Simulation summary

crystal, space group, system, theory, remark, average volume per atom [Å³/atom], experiment
MgGeN2, P6_3/mmc, -, OFR2, -, 13.7, -
Ag2Au2SnSb, P4mm, -, PET-MAD-S 1.6 (machine-learned potential), -, 20.7, -
ordered Cd0.25Zn0.25Hg0.5S0.25Te0.75, Amm2, -1.6% biaxial strain in the (001) plane, Stillinger-Weber (force field), -, 29.6, -
ZnAl2SeTe3, P1, -0.75% uniaxial strain along [001], DFT (PBEsol), -, 28.2, -
Mg6Al2N, Fm-3m, -, DFT (r2SCAN), -, 18.1, -
WGe5C6, C222, at 3 GPa, HSEsol, -, 11.9, -
Zn3SSeTe, Imm2, -, PET-OMat-S (machine-learned potential), -, 24.3, -
MnNbPt2, P4/mmm, -, hybrid DFT (HSE06), -, 15.5, -
BaIn2, Imma, -, hybrid DFT (HSE06), -, 32.6, -
Al3N2P, Imm2, +1.6% biaxial strain in the (001) plane, DFT (PBEsol), -, 13.2, -
Ti4Zn3, P6/mmm, -, hybrid DFT (HSE06), -, 15.5, -
TaRh3, P6_3/mmc, -, DFT (PBEsol), -, 14.2, TaRh3 (Pm-3m): volume = 14.38 Å³/atom (diffraction)
NbMn, Pm-3m, -, SCAN+rVV10, -, 14.0, -
CaMgSi, F-43m, -, HSE12s, -, 25.5, "CaMgSi (Pnma): volume = 22.93 Å³/atom (296 K, diffraction)"
Al4P3N, Pm-3m, -, PET-OMat-S (machine-learned potential), -, 14.5, -
MnAu2, I4/mmm, -, DFT (PBEsol), doubtful: it relaxed to a cell whose proportions differ from the given one's by over 8%, 16.0, -
Au2HgGeS2Te2, Fmm2, -, hybrid DFT (HSE06), -, 27.2, -
Pb7Sn3, C2/m, -, HSEsol, -, 28.8, -
YPdIn, P-62m, -, DFT (PBEsol), -, 21.1, -
In2AlAs2Bi, Cm, -, r2SCAN+D3(BJ), -, 28.9, -
Y2InN, C2/m, -, hybrid DFT (HSE06), -, 21.1, -
MgHgSe2, I-42d, +1% uniaxial strain along [001], TM, -, 27.5, -
Ni3Au3Ag2, Fmm2, -, hybrid DFT (HSE06), doubtful: the cell isn't fully relaxed, 15.8, -
Sr2MgWO6, P-1, -, DFT (r2SCAN), -, 12.4, -